Zr6Co16Ga6Al [Fm-3m] by PBE -> ΔE_f -0.42 eV per atom
VSiC2 [P3m1] by RPBE (remark: doubtful: it includes the strain energy of another functional's geometry) -> ΔE_f 0.09 eV per atom
sodium lanthanum sulfide [R-3m] by revPBE -> ΔE_f -1.88 eV per atom
Si3GeSn2 [F222] by r²SCAN -> ΔE_f 0.44 eV per atom
TaNbW2S8 [Pmm2] by LDA (remark: doubtful: it includes the strain energy of another functional's geometry) -> ΔE_f -1.12 eV per atom
Na3GdCl6 [R-3] by PBE+U -> ΔE_f -2.39 eV per atom
trigonal BaSi2 [P-3m1] by PET-OMAD-S (machine-learned potential) -> ΔE_f -0.41 eV per atom [observed: BaSi2 (Pnma): formation enthalpy -140 kJ/mol (powder, Knudsen effusion vapour pressures)]
Ga2PAs [P3m1], P3m1 atomic arrangement with 17% mixed pairs by r²SCAN -> ΔE_f -0.48 eV per atom
NbTa3Si4 [Pmmm] by PBE -> ΔE_f -0.26 eV per atom
CdHgCa2S4 [P3m1] by PBE -> ΔE_f -1.14 eV per atom
Cd2Bi2Se5 [P-3m1] by r²SCAN+rVV10 (remark: doubtful: it includes the strain energy of another functional's geometry) -> ΔE_f -0.54 eV per atom
IrCoAl2 [P4/mmm] by PBEsol -> ΔE_f -0.78 eV per atom
CdZnTe2 [R-3m] by vdW-DF-cx -> ΔE_f -0.20 eV per atom
KBiHf2O6 [I-42m] by PBEsol -> ΔE_f -2.67 eV per atom
Fe4Co5Ni [Cmmm] by SevenNet-0 (machine-learned potential) (remark: doubtful: it relaxed to a cell whose proportions differ from the given one's by over 8%) -> ΔE_f 0.00 eV per atom
TaRuAgCo [Pmmm] by r²SCAN (remark: doubtful: it includes the strain energy of another functional's geometry) -> ΔE_f 0.11 eV per atom
YSc5N6 [P-3m1] by MACE-MPA-0 (machine-learned potential) -> ΔE_f -1.89 eV per atom
As2FeGaO6 [R3] by PBEsol -> ΔE_f -1.35 eV per atom
MgCuSe2 [Pmn2_1] by PET-OMat-S (machine-learned potential) -> ΔE_f -0.61 eV per atom
PbSi3O8 [Immm] by SevenNet-0 (machine-learned potential) -> ΔE_f -1.98 eV per atom
TiHfRu2N2 [P4mm] by LDA -> ΔE_f -0.18 eV per atom
CoCuIn [P6_3/mmc] by PBE -> ΔE_f 0.19 eV per atom
RbLaTiO4 [I4mm] by r²SCAN+rVV10 (remark: doubtful: it includes the strain energy of another functional's geometry) -> ΔE_f -3.21 eV per atom
Cd3ZnTe4 [Cmmm] by PBEsol -> ΔE_f -0.22 eV per atom
Pt5CoSi2Ge [Pm] by r²SCAN (remark: doubtful: it includes the strain energy of another functional's geometry) -> ΔE_f -0.51 eV per atom
Sn4S5TeSe2 [Cm] by optB88-vdW -> ΔE_f -0.37 eV per atom
K6Na3MnSb4 [P6_3/mmc] by PBE -> ΔE_f -0.37 eV per atom
Mn3FeNi4 [Cmmm] by PBE -> ΔE_f -0.01 eV per atom
Cs2PbSnI6 [P4/mmm] by r²SCAN+rVV10 -> ΔE_f -1.32 eV per atom
CoNiSi4 [I41/amd] by MACE-MPA-0 (machine-learned potential) -> ΔE_f -0.45 eV per atom
CdMnTe2 [P4/mmm] by PBE (remark: not the ground state) -> ΔE_f -0.14 eV per atom
Rh2Cu [I4/mcm] by PBEsol -> ΔE_f 0.31 eV per atom